Calculated properties

* rock-salt SrPo(001) slab, 13.5 Å thick film: HSE surface energy γ 0.3 J/m^2
* BiPtBaO6 (No. 149), sulfur dopant on an oxygen site, site fraction 1/18: HSE (remark: doubtful: the cells may differ in a second way, such as a distortion that only some of them made, so their differences needn't come from the stated change) average DOS within approximately ±0.4 eV of the Fermi level 0.245 states/eV per atom
* MoCu3Te4 (P-43m), I substituting for Te, 1 in 16: GGA-PBEsol average DOS within approximately ±0.4 eV of the Fermi level 0.690 states/eV per atom
* Y2NiZn7 (P-4m2), neutral Zn interstitial, 30-atom cell: OFR2 average DOS within approximately ±0.4 eV of the Fermi level 0.538 states/eV per atom
* GaV2C(11-20) slab (No. 194), 4.4 Å thick film: GGA-PBEsol work function φ 4.2 eV
* B3 BeTe, germanium dopant on a tellurium site, site fraction 1/27: r2SCAN+D3(BJ) M_tot per cell 2 μ_B, maximum local spin moment 0.403 μ_B
* CuRh3 (No. 166): PET-OMAD-S (machine-learned potential) formation enthalpy 0.0 eV atom⁻¹
* GaPd2Sr(10-10) slab (No. 194), 3.8 Å thick film: HSE computed E_gap 0.0 eV
* Nb4Ta2CN5 (No. 25), antimony dopant on a tantalum site (next to 6 N), site fraction 1/8: r2SCAN+SOC average DOS within approximately ±0.4 eV of the Fermi level 0.284 states/eV per atom
* SnPb4Se2Te3 (No. 12): r²SCAN unit-cell edge length a 7.790 Å, unit-cell edge length b 4.496 Å, cell parameter along the c axis 18.55 Å
* Rh4Pt5Zn (P4/mmm), (101) surface, 8.1 Å film: r²SCAN average DOS within approximately ±0.2 eV of the Fermi level 1.447 states/eV per atom
* Ni2Pt2Fe (No. 160): GGA-PBEsol net magnetization 0.9 μ_B/atom
* MnCoGa (I4mm), (110) surface, 10.4 Å film: HSEsol computed E_gap 0.0 eV
* Ga2Co3Fe(101) slab (No. 123), 8.1 Å thick film: HSE average DOS within approximately ±0.2 eV of the Fermi level 0.294 states/eV per atom, spin polarization around the Fermi energy -0.48 %, maximum local spin moment 3.368 μ_B
* Cd2Zn3O5 (Imm2), Ag substituting for Cd, 1 in 6: PBEsol+D3 M_tot per cell 1 μ_B, maximum local spin moment 0.293 μ_B
* NbTi2Sb, thin film exposing the (110) face, around 10 Å in thickness, indices relative to the ordered structure's axes: HSEsol computed E_gap 0.0 eV
* CrZrGe (No. 157), neutral zirconium on the chromium site, supercell size: 27 atoms, reference: pure elements: GGA-PBEsol defect formation enthalpy ΔH_f 0.1 eV
* Cu2HgGeSe2Te2 (Fmm2), (110) surface, 14.9 Å film: HSE (remark: doubtful: it includes the strain energy of another functional's geometry) surface energy γ 0.5 J/m^2
* Bi3SnLa8Te4 (No. 166): GGA-PBEsol average DOS within approximately ±0.4 eV of the Fermi level 0.445 states/eV per atom
* Ni3Ca (No. 166): r²SCAN unit-cell edge length a 4.950 Å, cell parameter along the c axis 24.08 Å, ρ 6.322 g cm⁻³, mean nearest-neighbor separation 2.519 Å, mean nearest-neighbour (NN) distance of calcium for a coordination number of 16 3.010 Å [measured: a = 5.044, c = 24.44 Å (trigonal PuNi3 type, single crystal, powder XRD)]
* Bi2SnIn2Ca(110) slab (No. 26), 8.6 Å thick film: GGA-PBEsol (remark: doubtful: the cells may differ in a second way, such as a distortion that only some of them made, so their differences needn't come from the stated change) surface energy γ 0.4 J/m^2
* MoMgN2 (No. 194), beryllium dopant on a magnesium site, site fraction 1/8: HSE computed maximum gap around the Fermi energy 1.153 eV, computed gap between the highest occupied and lowest unoccupied levels 1.153 eV
* CuIr3Hf4 (No. 25), neutral iridium vacancy (site 1 of 3), supercell size: 32 atoms, reference: pure elements: r2SCAN+SOC (remark: doubtful: it includes the strain energy of another functional's geometry) defect formation enthalpy ΔH_f 2.8 eV
* InMnHf2(110) slab (No. 123), 4.4 Å thick film: r²SCAN mean nearest-neighbor separation 2.661 Å, vertical distance between the film's topmost and bottommost nuclei 2.445 Å, closest atom–atom distance 2.508 Å
* Ti2NbHf3C6 (No. 12), neutral titanium vacancy, supercell size: 24 atoms, reference: pure elements: GGA-PBEsol defect formation enthalpy ΔH_f 9.0 eV
* Ni6AlTe2 (Cm), neutral Al vacancy, 36-atom cell: HSE average DOS within approximately ±0.4 eV of the Fermi level 0.504 states/eV per atom
* SnSr2O4 (No. 64), rubidium dopant on a strontium site, site fraction 1/8: HSE unit-cell edge length a 5.768 Å, unit-cell edge length b 12.59 Å, cell parameter along the c axis 5.817 Å, average distance from the impurity site to the 8 nearest atoms 2.917 Å, ΔV_atom/V_atom 1.904 %
* double perovskite Ba2NaO6I(110) slab, 11.7 Å thick film: PBEsol+D3 electron affinity 2.9 eV
* Sc2GeTe (P63/mmc), P substituting for Ge, 1 in 8: BEEF-vdW (remark: doubtful: it includes the strain energy of another functional's geometry) substitution energy -1.6 eV
* ordered NbNiGe0.5Si0.5(110) slab (No. 26), 9.8 Å thick film: LDA (remark: doubtful: it includes the strain energy of another functional's geometry) surface energy γ 2.9 J/m^2
* PtSrO3 (No. 148): r²SCAN computed direct band gap 1.767 eV
* Ag2Te2Se (C2/m), (100) surface, 3.5 Å film: vdW-DF2 work function φ 5.0 eV